Calculated properties

Crystal	Symmetry	Case	Functional	Remark	Result	expt.
iron copper oxide FeCuO3	R-3	-	PBEsol	not the ground state	enthalpy of formation -1.0 eV atom⁻¹	-
strontium bismuth oxide SrBi2O6	P-31m	zinc-for-bismuth substitution (Zn_Bi), 1 in 6	HSE06	-	computed gap between the highest occupied and lowest unoccupied levels 1.128 eV; total magnetization of the cell 3 μ_B; max. atomic spin moment m_s 0.407 μ_B	-
La5Ni2Al intermetallic	Fmmm	-	r2SCAN	-	density of states within about 0.4 eV of the Fermi energy 1.057 states/eV per atom	-
antiferroelectric lead zirconium oxide	-	antimony-for-lead substitution (Sb_Pb) (8-fold site), 1 in 8	MACE-MPA-0 (machine-learned potential)	-	energy of substitution 0.5 eV	-
dipalladium silicide (Pd2Si)	Fm-3m	(111) facet, 13.1 Å film	HSE06	doubtful: it includes the strain energy of another functional's geometry	surface formation energy 0.8 J/m^2	-
ordered Ta0.75Nb0.25B	Pm-3m	-	LAK	doubtful: it includes the strain energy of another functional's geometry	enthalpy of formation -0.7 eV atom⁻¹	-
barium rhodium germanide BaRh6Ge4	P-6m2	neutral barium antisite on the rhodium site (Ba_Rh) (5-fold site), 33-atom cell	r2SCAN	-	mean radial displacement of the defect's first coordination shell (positive outward) 0.346 Å; largest displacement magnitude among host-lattice atoms 0.506 Å	-
Pt2B	Fddd	(010) surface, 4.3 Å film	PET-MAD-S 1.6 (machine-learned potential)	doubtful	surface formation energy 1.6 J/m^2	-
yttrium silver selenide YAgSe2	P-42_1m	-	HSE06	-	computed bandgap 1.9 eV	-
MgZr2Ti	P4/mmm	(110) surface, 4.3 Å film	r2SCAN	-	surface formation energy 1.5 J/m^2	-
Au3Ag2In4	P3m1	-	optB88-vdW	-	density of states within about 0.4 eV of the Fermi energy 0.356 states/eV per atom	-
ZrRu intermetallic	Cmcm	-	BLYP	-	atomic volume 19 Å³ per atom	ZrRu (Pm-3m): volume 17.21 Å³/atom (diffraction)